{"formula": "La3CoGaS7", "sg": "P63", "case": "(10-10) surface, ending in S over S and La, from the bulk band edges", "xc": "r2SCAN", "ionisation energy [eV]": 5.72}
{"formula": "YAl3Cl12", "sg": "P3112", "case": "(10-12) surface, ending in Cl over Cl and 2 Cl, from the bulk band edges", "xc": "HSE06", "ionisation energy [eV]": 8.86}
{"formula": "K3CaHP2O8(001) slab", "sg": "C2/m", "case": "a half layer of KH termination above O, from the bulk band edges", "xc": "HSE06", "ionisation energy [eV]": 6.34}
{"formula": "YP5(10-1) slab", "sg": "P2_1/m", "case": "2 P termination above YP2, from the bulk band edges", "xc": "HSE06", "ionisation energy [eV]": 6.09}
{"formula": "Sr2(O2)F2(001) slab", "sg": "C2/m", "case": "F termination above Sr, from the bulk band edges", "xc": "HSE06", "ionisation energy [eV]": 5.71}
{"formula": "Ag2CuTaTe4", "sg": "P-42m", "case": "(100) surface, ending in half a plane of Ag over 2 Te, from the bulk band edges", "xc": "HSE06", "ionisation energy [eV]": 4.54}
{"formula": "K3GeO3(NH2)", "sg": "P-1", "case": "(010) surface, ending in K over H, from the bulk band edges", "xc": "HSE06", "ionisation energy [eV]": 4.68}
{"formula": "SrSnSiO5(10-2) slab", "sg": "C2/c", "case": "2 O termination above SrSnSiO, from the bulk band edges", "xc": "HSE06", "ionisation energy [eV]": 7.69}
{"formula": "columbite CaNb2O6(100) slab", "case": "O termination above Nb, from the bulk band edges", "xc": "HSE06", "ionisation energy [eV]": 9.00}
{"formula": "Fe2GeO5(011) slab", "sg": "P-1", "case": "O termination above O and Fe, from the bulk band edges", "xc": "HSE06", "ionisation energy [eV]": 8.25}
{"formula": "huntite-type TbFe3(BO3)4(11-23) slab", "case": "O termination above 3 O, from the bulk band edges", "xc": "r2SCAN+U", "remark": "4f levels left out", "ionisation energy [eV]": 7.16}
{"formula": "Al6Ge5(01-12) slab", "sg": "R-3c", "case": "Al termination above Ge, from the bulk band edges", "xc": "HSE06", "ionisation energy [eV]": 4.91}
{"formula": "CuMoO4-III(101) slab", "case": "O termination above O, from the bulk band edges", "xc": "HSE06", "ionisation energy [eV]": 9.11}
{"formula": "Ba2SmInSe5", "sg": "Cmc21", "case": "(010) surface, ending in Se over InSe, from the bulk band edges", "xc": "r2SCAN+rVV10", "remark": "4f levels left out", "ionisation energy [eV]": 6.06}
{"formula": "scheelite-type SrMoO4", "sg": "I41/a", "case": "(101) surface, ending in O over O, Mo and O, from the bulk band edges", "xc": "HSE06", "ionisation energy [eV]": 9.97}
{"formula": "Zr2Pd2GaBi", "sg": "I-42d", "case": "(001) surface, ending in half a plane of Pd over Zr, from the bulk band edges", "xc": "HSE06", "ionisation energy [eV]": 4.35}
{"formula": "ZnGaAlTe4(110) slab", "sg": "I-4", "case": "a half layer of GaTe2 termination above Te, from the bulk band edges", "xc": "r2SCAN+rVV10", "ionisation energy [eV]": 5.86}
{"formula": "FeSO4", "sg": "Pnma", "case": "(100) surface, ending in O over S and 3 O, from the bulk band edges", "xc": "r2SCAN+U", "ionisation energy [eV]": 8.45}
{"formula": "BaMnAsF", "sg": "P4/nmm", "case": "(101) surface, ending in As over MnF, from the bulk band edges", "xc": "HSE06", "ionisation energy [eV]": 4.69}
{"formula": "La3InS6", "sg": "P21212", "case": "(010) surface, ending in half a plane of In over S, from the bulk band edges", "xc": "HSE06", "ionisation energy [eV]": 6.61}
{"formula": "C4H3KN2O4(010) slab", "sg": "C2/c", "case": "O termination above H, from the bulk band edges", "xc": "HSE06", "ionisation energy [eV]": 6.44}
{"formula": "MgNb3O8(010) slab", "sg": "Cm", "case": "MgNb3O8 termination above MgNb3O8, from the bulk band edges", "xc": "r2SCAN", "ionisation energy [eV]": 3.72}
{"formula": "ilmenite-type CaSnO3(0001) slab", "case": "Ca termination above 3 O, from the bulk band edges", "xc": "r2SCAN", "ionisation energy [eV]": 4.45, "experimental value": "CaSnO3 (Pnma): ionisation energy 8.305 eV (film, 12 nm, in situ UPS)"}
{"formula": "La5Nb2O12(11-2) slab", "sg": "C2/m", "case": "O termination above NbO4, from the bulk band edges", "xc": "r2SCAN", "ionisation energy [eV]": 3.17}